First-principles data

formula & space group & case & measured & theory & result \\
\hline
half-Heusler ZnLiP & - & -2% biaxial strain in the (111) plane & unstrained ZnLiP (F-43m): band gap 2.04 eV (optical measurement at room temperature) & DD-RSH-CAM & computed energy band gap 1.83 eV \\
Ca2Y2AgAuTe6 & Amm2 & -1% biaxial strain in the (001) plane & - & PET-OMat-S+D3(BJ) (machine-learned potential) & volume per atom 27.7 A^3/atom \\